With DFT (LDA), we obtain for Li₂Br₃ (R-3c) (pressure: 2 GPa) a N(E) within ~0.2 eV of EF of 0.964 states/eV per atom.

With vdW-DF-cx, we obtain for AuCu3-type YIn₃ (Pm-3m) a N(E) within ~0.2 eV of EF of 0.435 states/eV per atom, a ⟨vF⟩ of 7.435 10⁵ m/s, a Voigt–Reuss–Hill shear modulus of 30.44 GPa, an aggregate Young's modulus Y (VRH) of 78.40 GPa, an elastic tensor component C11 of 97.58 GPa and an elastic tensor component C12 of 43.49 GPa.

Calculations on CoRu₂Si₆ (P-3m1) (lattice fixed to that of CoNi₂Si₆) with DFT-PBE yield a N(E) within ~0.2 eV of EF of 0.390 states/eV per atom.

With DFT-PBEsol, we obtain for GePbCSn (Pmm2) (at 4.5 GPa) a N(E) within ~0.2 eV of EF of 0.246 states/eV per atom.

With DFT (r2SCAN), we obtain for Pd₂CuSn (P-6m2) a N(E) within ~0.2 eV of EF of 0.382 states/eV per atom and a ⟨vF⟩ of 6.670 10⁵ m/s.

With DFT-PBEsol, we obtain for CoAuSn₈ (C222) a N(E) within ~0.2 eV of EF of 0.384 states/eV per atom.

With DFT-PBEsol, we obtain for bismuth (Fm-3m) a N(E) within ~0.2 eV of EF of 0.719 states/eV per atom, a ⟨vF⟩ of 12.68 10⁵ m/s and an energy per atom referenced to the C2/m structure of 111.2 meV/atom.

With PBE+D3(BJ), we obtain for AuO2 (Cmcm) (-1.6% uniaxial strain along [100]) a N(E) within ~0.2 eV of EF of 0.773 states/eV per atom, an energy relative to the unstrained structure of 3.468 meV/atom and a σ_uniaxial (tensile > 0) of -5.000 GPa.

Calculations on CsCl-type ZrCu (+1.5% (001) biaxial strain) with DFT (LDA) yield a N(E) within ~0.2 eV of EF of 1.278 states/eV per atom, a ⟨vF⟩ of 3.217 10⁵ m/s, an energy relative to the unstrained structure of 0.865 meV/atom and a mean in-plane stress (negative in compression) of 0.895 GPa.

Calculations on SnMoS₄ (P2/m) (lattice fixed to that of SnMoSe₄) with rev-vdW-DF2 yield a N(E) within ~0.2 eV of EF of 0.371 states/eV per atom.

Calculations on AgMg₄As₃ (P-6m2) with DFT-PBEsol yield a N(E) within ~0.2 eV of EF of 0.258 states/eV per atom.

Calculations on ordered InSbSe₀.₅Te₂.₅ (Cm) with DFT (LDA) (remark: doubtful) yield a N(E) within ~0.2 eV of EF of 0.181 states/eV per atom.

With vdW-DF-cx, we obtain for SRO (I4/mcm) (+1.2% (001) biaxial strain) a N(E) within ~0.2 eV of EF of 0.636 states/eV per atom, a spin polarization near EF of -18.20 % and a maximum site-projected spin moment of 1.010 Bohr magnetons. Experiment gives unstrained SrRuO3 (Pnma) an ordered moment of 1.4 μB (for Ru, neutron powder diffraction).

With DFT (r2SCAN), we obtain for a sheet of TaMo3Te8 a N(E) within ~0.2 eV of EF of 0.466 states/eV per atom.

With rev-vdW-DF2, we obtain for Pt3Se4S2 (R3) (-1% biaxial strain in the (0001) plane) (remark: doubtful) a N(E) within ~0.2 eV of EF of 0.151 states/eV per atom.

With DFT (LDA), we obtain for WPI (P-6m2) a N(E) within ~0.2 eV of EF of 0.558 states/eV per atom.

With DFT-PBEsol, we obtain for Fe₂Co₃Ag₃ (P4mm) a N(E) within ~0.2 eV of EF of 0.776 states/eV per atom and a maximum site-projected spin moment of 2.829 Bohr magnetons.

With r2SCAN+SOC, we obtain for Ag₃Zn₃Pb₂ (Pmm2) a N(E) within ~0.2 eV of EF of 0.319 states/eV per atom.

Calculations on Bh-ordered CoPt (pressure: 8 GPa) with DFT-PBEsol yield a N(E) within ~0.2 eV of EF of 0.975 states/eV per atom, a ⟨vF⟩ of 3.745 10⁵ m/s, a spin polarization near EF of -62.90 % and a maximum site-projected spin moment of 1.860 Bohr magnetons. Experimentally, CoPt (P4/mmm) at ambient pressure has an ordered moment of 1.7 μB (powder, for Co, neutron diffraction).

Calculations on Al₂Cu (P4/mmm) with RPBE yield a N(E) within ~0.2 eV of EF of 0.318 states/eV per atom.

With DFT-PBEsol, we obtain for ordered W₀.₁₂₅Mo₀.₈₇₅ (P2/m) (sheared by +2.4% between the [001] and [010] axes) a N(E) within ~0.2 eV of EF of 0.631 states/eV per atom, an energy relative to the unstrained structure of 3.142 meV/atom and a shear stress of 2.838 GPa.

Calculations on hexagonal silver oxide ((0001) biaxial strain, ε∥ = +4.5%, ε⊥ = 0) with LDA (VWN) yield a N(E) within ~0.2 eV of EF of 0.646 states/eV per atom and a ⟨vF⟩ of 3.531 10⁵ m/s.

With DFT-PBE, we obtain for CPb₃ (P-4m2) ((001) biaxial strain, ε∥ = +3%, ε⊥ = 0) a N(E) within ~0.2 eV of EF of 0.592 states/eV per atom, a ⟨vF⟩ of 6.093 10⁵ m/s and a mean in-plane stress (negative in compression) of 2.139 GPa.

Calculations on Hf2ZrMoN4 (P3m1) with rev-vdW-DF2 yield a N(E) within ~0.2 eV of EF of 0.407 states/eV per atom.